Heusler ZrRu2Sn (+0.5% biaxial strain parallel to (001)) was studied in HISS (remark: without LO-TO splitting), where its highest optical phonon frequency at Γ equals 235 cm-1.

Within PBEsol, LiMgH3 (space group No. 161) (strained +0.75% in shear between [11-20] and [1-100]) (remark: without LO-TO splitting) is found to have a highest optical phonon frequency at Γ of 1374 cm-1.

ZrV5Ga2N2 (space group No. 38) was studied in r2SCAN (remark: without LO-TO splitting), where its highest optical phonon frequency at Γ equals 612 cm-1.

Mg2STe (space group R3m) was studied in PET-MAD-S 1.6 (machine-learned potential) (remark: without LO-TO splitting), where its highest optical phonon frequency at Γ equals 379 cm-1.

SiO2 (space group No. 14) (-0.75% biaxial strain parallel to (100)) was studied in PBEsol (remark: without LO-TO splitting), where its highest optical phonon frequency at Γ equals 1177 cm-1. Experiment gives unstrained SiO2 (rutile (stishovite), P42/mnm) a highest zone-centre phonon of 967 cm⁻¹ (Raman scattering).

LiTl2GaF6 (space group No. 164) was studied in PET-MAD-S 1.6 (machine-learned potential) (remark: without LO-TO splitting), where its highest optical phonon frequency at Γ equals 577 cm-1.

Within r2SCAN, Fe5Ga (space group No. 65) (-0.8% biaxial strain parallel to (001)) (remark: without LO-TO splitting) is found to have a highest optical phonon frequency at Γ of 306 cm-1.

Within PET-OMat-S (machine-learned potential), rutile TiO2 (space group P42/mnm) (at 2.5 GPa) (remark: without LO-TO splitting) is found to have a highest optical phonon frequency at Γ of 782 cm-1. Measurements on TiO2 (rutile, P42/mnm) at ambient pressure find a highest zone-centre phonon of 826 cm⁻¹ (B2g, highest Raman-active mode).

Within rVV10, Mn3Te4 (space group R-3m) (remark: without LO-TO splitting) is found to have a highest optical phonon frequency at Γ of 187 cm-1.

HfZrS2Se2 (space group C2/m) was studied in rVV10 (remark: without LO-TO splitting), where its highest optical phonon frequency at Γ equals 296 cm-1.

SnHfS2Se2 (space group No. 156) (using the SnPtS2Se2 cell parameters) was studied in rVV10 (remark: without LO-TO splitting), where its highest optical phonon frequency at Γ equals 321 cm-1.

Ge4Sn2S4TeSe (space group No. 8) (-1.5% (001) biaxial strain, out-of-plane dimension fixed) was studied in PBEsol (remark: without LO-TO splitting), where its highest optical phonon frequency at Γ equals 251 cm-1.

Within HSE06, HfTiZn (space group No. 129) (remark: doubtful: it relaxed to a cell whose proportions differ from the given one's by over 8%; without LO-TO splitting) is found to have a highest optical phonon frequency at Γ of 295 cm-1.

Nb4CuGaC2 (space group No. 187) was studied in PBEsol (remark: without LO-TO splitting), where its highest optical phonon frequency at Γ equals 653 cm-1.

Within MACE-MPA-0 (machine-learned potential), ScPdSn (space group No. 216) (remark: without LO-TO splitting) is found to have a highest optical phonon frequency at Γ of 175 cm-1.

Within rev-vdW-DF2, inverse perovskite Ca3SnO (+0.75% biaxial strain parallel to (111)) (remark: without LO-TO splitting) is found to have a highest optical phonon frequency at Γ of 324 cm-1.